DFT results

MgZnSe2 (R3m), +0.75% biaxial strain in the (0001) plane by HSE06@PBE -> calculated smallest direct gap 2.712 eV
GaB3N2P2 (P3m1) by TPSS -> calculated smallest direct gap 0.602 eV
tetragonal rutile tin dioxide, ε$_{biax}$ = -1% in the (001) plane by GLLB-SC -> calculated smallest direct gap 2.706 eV; vs experiment: SnO2 (P42/mnm): band gap 3.5 eV (n-type electrode)
barium zirconium lead oxide (Ba$_2$ZrPbO$_6$) (P4/mmm) by HSEsol -> calculated smallest direct gap 1.784 eV
PZO (Amm2), uniaxial [010] strain of +2% by HSE06@PBE -> calculated smallest direct gap 3.989 eV
rhombohedral perovskite cesium germanium trichloride by GW (G0W0 from PBE) -> calculated smallest direct gap 3.762 eV
HfPtSi (F-43m), +2% biaxial strain in the (110) plane by GW (G0W0 from PBE) -> calculated smallest direct gap 2.016 eV
SSeZn$_2$ (P$\bar{4}$m2) by GW (G0W0 from PBE) -> calculated smallest direct gap 2.429 eV
cesium lutetium sulfide (CsLuS$_2$) (P6$_3$/mmc), ε$_{biax}$ = +3% in the (0001) plane by GGA-PBEsol -> calculated smallest direct gap 2.690 eV
fluorite titanium dioxide by HSEsol -> calculated smallest direct gap 3.308 eV; vs experiment: TiO2 (anatase, I41/amd): smallest direct gap 3.5 eV
AsO$_6$Pb$_2$Ta (Amm2), ε = +2% along [001], all other strain components zero by HSE06@PBE -> calculated smallest direct gap 2.533 eV
indium gallium aluminum antimonide (InGa$_4$AlSb$_6$) (R3) by r²SCAN+D4 -> calculated smallest direct gap 0.284 eV
alpha-gallium arsenate (P3$_1$21), ε$_{biax}$ = -1.5% in the (11$\bar{2}$0) plane by PBE0@PBE -> calculated smallest direct gap 5.761 eV
scandium aluminum nitride (Sc$_3$Al$_5$N$_8$) (Pm) by r²SCAN -> calculated smallest direct gap 3.984 eV
zirconium diselenide (P2$_1$/c) by GFN1-xTB (tight binding) -> calculated smallest direct gap 0.577 eV; vs experiment: ZrSe2 (P-3m1): smallest direct gap 1.61 eV
Zn2SO (Cm), +1.5% shear strain between [001] and [100] by HSE06@PBE -> calculated smallest direct gap 2.660 eV
iron diboride (Pnma), under biaxial strain of +2% in the (010) plane, other dimensions fixed by GW (G0W0 from PBE) -> calculated smallest direct gap 0.668 eV
SnSi2O6 (C2) by HSE -> calculated smallest direct gap 5.433 eV
AlB$_7$N$_8$ (Imm2) by PBE+D3(BJ) -> calculated smallest direct gap 2.842 eV
cubic aluminium fluoride, under biaxial strain of +2% in the (001) plane, other dimensions fixed by GW (G0W0 from PBE) -> calculated smallest direct gap 12.97 eV; vs experiment: unstrained AlF3 (R-3c): band gap 11.0 eV (approximate value)
Sc2Ge2Te5 (P-3m1), -1% biaxial strain in the (11-20) plane by HSE -> calculated smallest direct gap 1.019 eV
bromargyrite (silver bromide) by SCAN -> calculated smallest direct gap 3.144 eV; vs experiment: AgBr (phase not stated): smallest direct gap 4.44 eV (4.2 K, exciton peak plus binding energy, optical absorption)
NaCl-type lithium bromide, P = 3 GPa by GW (G0W0 from PBE) -> calculated smallest direct gap 7.571 eV; vs experiment: LiBr (Fm-3m) at ambient pressure: band gap 7.9 eV
Mg3ZnO4 (R-3m), -1% biaxial strain in the (0001) plane by r²SCAN -> calculated smallest direct gap 3.933 eV